Simulation summary

Bi (P4/nmm)
functional: PBEsol
mean atomic volume: 33.3 Å³ per atom
lab value: Bi (R-3m): volume = 35.38 Å³/atom (diffraction)

SrGd2Si2Se8 (Cc, #9)
functional: PBE+U
mean atomic volume: 27.3 Å³ per atom

IrCu3Al8 (C222, #21), +1% biaxial strain in the (001) plane
functional: MACE-MPA-0 (machine-learned potential)
mean atomic volume: 15.4 Å³ per atom

PdNi5Sn2 (Pmm2, #25)
functional: PBE
mean atomic volume: 13.6 Å³ per atom